First-principles data

Q: What does HSEsol give for Na3MnH6 [R-3] (-3.6% biaxial strain in the (11-20) plane)?
A: The lowest optical-branch frequency at the BZ center (negative for an imaginary mode) is 100.2 cm-1.

Q: What does PBEsol give for ZnAl₂Mo₃V₆ [Immm, no. 71] (remark: without LO-TO splitting)?
A: The maximum zone-center phonon frequency (no LO-TO splitting) is 369 cm-1.

Task: estimate the PET-OMAD-S (machine-learned potential) result for AlPd₂La [R3̄m, no. 166] (remark: without LO-TO splitting).
Answer: maximum zone-center phonon frequency (no LO-TO splitting) 274 cm-1

Q: What does r2SCAN give for PdNbGe [I4mm, no. 107]?
A: The in-plane ρ0 × λ (⊥ c) is 9.569 10⁻¹⁶ Ω m² and the out-of-plane (c-axis) ρλ product is 27.40 10⁻¹⁶ Ω m².

Q: What does PBEsol give for CaRh2O6 [P-31m]?
A: The bulk elastic modulus is 101 GPa.

Task: estimate the r²SCAN+D3(BJ) result for 1T-TaS2 [P-3m1] (remark: without LO-TO splitting).
Answer: maximum zone-center phonon frequency (no LO-TO splitting) 382 cm-1
As measured, TaS2 (2H, P63/mmc) has a highest zone-centre phonon of 400 cm⁻¹ (Raman spectroscopy).

Q: What does PBEsol give for L1₂-ordered AgPt₃ (uniaxial strain ∥ [110]: +2%)?
A: The average volume per atom is 15.4 Å^3/atom.
As measured, unstrained AgPt3 (Pm-3m) has a volume of 14.83 Å³/atom (diffraction).

Q: What does HSE06 give for Pb2Sn2Se2STe [Cm] (+3% biaxial strain in the (001) plane) (remark: doubtful: the cells may differ in a second way, such as a distortion that only some of them made, so their differences needn't come from the stated change; without LO-TO splitting)?
A: The maximum zone-center phonon frequency (no LO-TO splitting) is 174 cm-1.

Task: estimate the HSE06 result for Ga₄InAgS₄Se₄ [P4̄2m, no. 111] (strained +0.75% in shear between [110] and [001]).
Answer: lowest optical-branch frequency at the BZ center (negative for an imaginary mode) 41.02 cm-1

Task: estimate the WC result for Nb2Ga [I4/mmm].
Answer: D(E) averaged from about 0.2 eV below to about 0.2 eV above EF 0.987 states/eV per atom and Fermi velocity averaged over the Fermi surface 2.892 10⁵ m/s

Task: estimate the HSE06 result for CuRb₂F₅ [P4/mmm, no. 123] (remark: not the ground state).
Answer: bulk elastic modulus 25 GPa

Q: What does r²SCAN+SOC give for Rh4Sb3AsSe4 [R3]?
A: The hole effective mass (harmonic mean over directions) is 0.351 m_e and the ΔE_mix vs. P213 RhSbSe and P213 RhAsSe is 18.79 meV atom⁻¹.

Q: What does LDA give for ZrSnTe4 [P3m1]?
A: The E_f is -0.47 eV atom⁻¹.

Q: What does PBEsol give for SrCaMo2O8 [I-4] (remark: doubtful)?
A: The hole effective mass (harmonic mean over directions) is 2.260 m_e.

Task: estimate the HSE03 result for Mn₂B [I4/mcm, no. 140].
Answer: computed energy band gap 0.00 eV
In experiments on Mn2B (phase not stated), the band gap is 0 eV (a metal, no gap).

Q: What does PBEsol give for ordered Cd₀.₅Zn₀.₅In₂O₄ [F4̄3m, no. 216]?
A: The electron band mass is 0.17 m_e.

Task: estimate the LDA+U result for PbCuCs₂F₆ [Fm3̄m, no. 225].
Answer: total magnetic moment per atom 0.10 μB per atom

Task: estimate the HSE06 result for TaTi₅ [P1̄, no. 2] (remark: without LO-TO splitting).
Answer: maximum zone-center phonon frequency (no LO-TO splitting) 254 cm-1

Q: What does rVV10 give for VMgI₄ [R3̄m, no. 166] (uniaxial strain ∥ [112̄0]: +2.4%)?
A: The maximum spin magnetic moment on a single atom is 2.783 Bohr magnetons, the total energy per atom referenced to zero strain is 2.643 meV atom⁻¹ and the applied uniaxial stress (σ > 0 for tension) is 1.038 GPa.

Q: What does PET-OMat-S (machine-learned potential) give for LiCuIn2Te4 [I-42m]?
A: The bulk elastic modulus is 32 GPa.

Task: estimate the HSE06 result for Pb₅Sn₃Rh₄ [P4̄3m, no. 215] (uniaxial ε_[110] = +2.4%, ε⊥ = 0).
Answer: computed energy band gap 0.00 eV

Q: What does MS2 give for Ca3W2N6 [I4/mmm]?
A: The D(E) averaged from about 0.4 eV below to about 0.4 eV above EF is 0.089 states/eV per atom.

Q: What does WC give for InZnAgLa [F4̄3m, no. 216] (remark: doubtful: it includes the strain energy of another functional's geometry)?
A: The E_f is -0.35 eV atom⁻¹.

Q: What does TM give for VYO₄ [Cmcm, no. 63]?
A: The E_f is -2.98 eV atom⁻¹.

Q: What does HSE06 give for In2BiSbS6 [Pmn21]?
A: The maximum distance from S to its first-shell neighbors is 3.149 Å.

Q: What does PBEsol0 give for ZnCdMg₄O₆ [Pm, no. 6]?
A: The bulk elastic modulus is 105 GPa.

Q: What does HSE06+BSE give for KYS2 [P-3m1]?
A: The EB of the lowest-lying direct exciton is 0.559 eV, the lowest optically allowed excitonic transition energy is 3.492 eV, the optical absorption threshold at 10 per micron is 3.341 eV, the optical reflectivity at a wavelength of 589 nm is 16.97 % and the real refractive index (589 nm) is 2.401.

Q: What does r2SCAN give for Pd₂Ta₃HfSi₄ [Cm, no. 8]?
A: The computed energy band gap is 0.00 eV.

Task: estimate the MS-PBEl result for Li2CdGeS2Se2 [C2].
Answer: computed energy band gap 2.19 eV

Q: What does SCAN give for PdPtSc₂ [P4/mmm, no. 123]?
A: The average volume per atom is 17.5 Å^3/atom.

Q: What does PET-MAD-S 1.6 (machine-learned potential) give for ordered AlGe₀.₅Si₀.₅ [Cm, no. 8]?
A: The lowest optical-branch frequency at the BZ center (negative for an imaginary mode) is 52.28 cm-1.

Task: estimate the r2SCAN result for Al₂Ga₄N₃As₃ [P4̄m2, no. 115].
Answer: average volume per atom 16.2 Å^3/atom